TiPtCuAl [F-43m]
functional: DFT-PBEsol
remark: doubtful
dimensionless electron–phonon coupling λ_el-ph: 0.483
electronic mean free path ℓ at 300 K: 2.785 nm

Ta4GeSn3 [P-43m]
functional: r2SCAN+rVV10
remark: doubtful
DOS within ~0.2 eV of E_F: 0.817 states/eV per atom

SrN3Cl [P21/m]
functional: SevenNet-0 (machine-learned potential)
Debye temperature derived from elastic moduli: 318.6 K

Ga2MgSiO6 [I4/m]
functional: DFT (LDA)
remark: doubtful: it includes the strain energy of another functional's geometry
enthalpy of formation: -2.2 eV/atom

MgZn3S4 [P-43m], -1.5% biaxial strain in the (001) plane
functional: DFT-HSE06
computed energy band gap: 3.6 eV
lab value: Zn0.75Mg0.25S (alloy, P63mc): band gap 3.95 eV (film, 300 K, optical transmission)

CuAu2FrTe2 [C2/m]
functional: DFT-PBEsol
remark: without LO-TO splitting
highest optical phonon frequency at Γ: 259 cm^-1

CuCo3NiTa [R3m]
functional: MACE-MPA-0 (machine-learned potential)
enthalpy of formation: 0.0 eV/atom

AlInPAs [Pmm2], uniaxial ε_[001] = +1.5%, ε_⊥ = 0
functional: DFT-PBEsol
lowest Γ-point phonon frequency excluding acoustic modes (imaginary reported as negative): 46.72 cm^-1

PtSn2Se6 [P-31m]
functional: rVV10
elastic stiffness constant C13: 20.48 GPa
elastic stiffness constant C33: 29.22 GPa
elastic stiffness constant C44: 7.71 GPa
Voigt-Reuss-Hill Poisson ratio ν_VRH: 0.287

BiAg3S4 [I-42m], lattice fixed to that of Ag3BiSe4
functional: PET-OMAD-S (machine-learned potential)
remark: without LO-TO splitting
highest optical phonon frequency at Γ: 217 cm^-1

ZrCuGe [I4/mmm]
functional: DFT-r2SCAN
phonon-induced electrical resistivity parallel to the basal plane at 300 K: 12.57 μΩ-cm
300 K lattice-scattering resistivity along c: 15.56 μΩ-cm
dimensionless electron–phonon coupling λ_el-ph: 0.185
electronic mean free path ℓ at 300 K: 14.53 nm

Ag2ScNaCl6 [R3], -0.75% equibiaxial strain in (0001)
functional: DFT-PBEsol
remark: without LO-TO splitting
highest optical phonon frequency at Γ: 285 cm^-1

AlSc2Y2N5 [R3m], uniaxial strain ε = -1% along [1-100]
functional: CAM-B3LYP+SOC
computed energy band gap: 3.9 eV

TiMgO3 perovskite [Pnma]
functional: PET-MAD-S 1.6 (machine-learned potential)
V/N: 10 Å^3/atom
lab value: TiMgO3 (R-3): volume 10.25 Å³/atom (diffraction)

Ga2In3P4As [Imm2], (001)-plane biaxial strain: -1.5%, cell clamped out of plane
functional: SevenNet-0 (machine-learned potential)
ΔE vs. the undeformed cell: 4.824 meV/atom
⟨σ_∥⟩ (tension positive): -2.170 GPa

Zn2Cd3Se3STe [Cm]
functional: DFT-PBEsol
remark: without LO-TO splitting
highest optical phonon frequency at Γ: 299 cm^-1

AlIn2Y2N5 [R-3m], under +1.5% shear between [0001] and [11-20]
functional: DFT-r2SCAN
average nearest-neighbor distance: 2.287 angstrom
minimum distance from Al to its nearest neighbors: 2.192 angstrom
distance from aluminum to the furthest atom in its first coordination sphere: 2.230 angstrom

Ra2NaO6I [Fm-3m]
functional: DFT-r2SCAN
enthalpy of formation: -2.0 eV/atom

RuRb2Br6 [Fm-3m]
functional: SevenNet-l3i5 (machine-learned potential)
V/N: 34 Å^3/atom

Ni2Gd2Si5Ge [Amm2]
functional: PET-OMat-S (machine-learned potential)
enthalpy of formation: -0.6 eV/atom

ScBrI2 [C2/m]
functional: LDA+SOC
harmonic mean of the directional hole effective masses: 0.505 m_e

zinc-blende AlP [F-43m]
functional: DSH
computed energy band gap: 2.5 eV
lab value: band gap 2.45 eV (300 K, indirect)

Al7CdCa2 [P4mm]
functional: DFT-PBEsol
lowest Γ-point phonon frequency excluding acoustic modes (imaginary reported as negative): 56.25 cm^-1
phonon-induced electrical resistivity parallel to the basal plane at 300 K: 15.89 μΩ-cm
300 K lattice-scattering resistivity along c: 96.08 μΩ-cm
dimensionless electron–phonon coupling λ_el-ph: 0.346
electronic mean free path ℓ at 300 K: 10.32 nm

Al2InPAs2 [Imm2], pressure: 2 GPa
functional: DFT-r2SCAN
V/N: 23 Å^3/atom

ZrTeS4 [P2/m]
functional: PET-MAD-S 1.6+D3(BJ) (machine-learned potential)
modulus of rigidity (Hill average): 20.85 GPa
aggregate Young's modulus Y (VRH): 51.25 GPa
Voigt-Reuss-Hill Poisson ratio ν_VRH: 0.229

PbFeMn2 [P4/mmm]
functional: DFT-HSE06
magnetization M: 2.9 μ_B/atom

HfTiAsP [P-6m2]
functional: OFR2
DOS within ~0.2 eV of E_F: 0.320 states/eV per atom

Rb2PtSe2 [Immm], +3.6% biaxial strain in the (100) plane
functional: DFT-r2SCAN
distance from platinum to the furthest atom in its first coordination sphere: 2.498 angstrom
ε_⊥ (normal to the (100) plane): -1.032 %

PtPdRb4Se4 [C2/m]
functional: DFT-PBEsol
V/N: 29 Å^3/atom

AlW2 [I4/mcm]
functional: DFT-HSE06
DOS within ~0.2 eV of E_F: 0.359 states/eV per atom
modulus of rigidity (Hill average): 121.8 GPa
aggregate Young's modulus Y (VRH): 315.6 GPa
elastic stiffness constant C11: 396.7 GPa
elastic stiffness constant C12: 221.1 GPa
elastic stiffness constant C13: 163.5 GPa

Mn4TiSc [F-43m], -1% equibiaxial strain in (111)
functional: DFT-r2SCAN
remark: doubtful
V/N: 14 Å^3/atom

ZnYCa [Cm]
functional: SevenNet-0 (machine-learned potential)
V/N: 28 Å^3/atom